triclinic NaCuFe2S4 (#2) was studied in r2SCAN meta-GGA, where its computed minimum direct band gap equals 0.91 eV.
Within r2SCAN+rVV10, hexagonal Fr2Se2 (#189) is found to have a density of 5.53 g/cm³ and a ΔE vs. competing phases of 24 meV/atom.
Within DFT (PBEsol), tetragonal CuSeO4 (#85) is found to have an energy width of the frontier d-orbital band of 0.69 eV, a maximum hopping amplitude t_max of the frontier d bands of 0.060 eV, a dimension of the network formed by the dominant hoppings tij of 2 and a frontier d-level spread of 0.00 eV.
Within PBEsol+U+V (U and V by linear response), tetragonal K2CoFeO4 (#82) (element: Co) is found to have a maximum atomic moment m_max within PBEsol+U+V of 3.55 μB.
monoclinic Cu2NiTiO4 (#10) was studied in r2SCAN+U, where its B0 equals 160 GPa.
Within r2SCAN meta-GGA, trigonal Rb2CrO4 (#164) is found to have a volume per atom of 19.4 Å³/atom. Experiment gives Rb2CrO4 (Pnma) a volume of 18.45 Å³/atom (293 K, diffraction).
Within r2SCAN+D4, ZrNb2Te6 (P-31m) (remark: the magnetic order is undecided) is found to have a maximum local moment m_max of 0.41 μB, a volume magnetization μ0M of 0.00 T, an abs((N_↑ − N_↓)/(N_↑ + N_↓)) at EF of 0.0 % and an energy of the lowest non-ferromagnetic order relative to the ferromagnetic state of -4 meV per magnetic atom.
tetragonal MgZnGeSe4 (#82) was studied in r2SCAN with spin-orbit coupling, where its conduction-band-edge spin splitting calculated with r²SCAN equals 0.000 meV, its Rashba coupling strength αR at the bottom of the conduction band in r2SCAN equals 0.05 eV Å and its valley splitting at the valence band maximum (r2SCAN) equals 0.000 meV.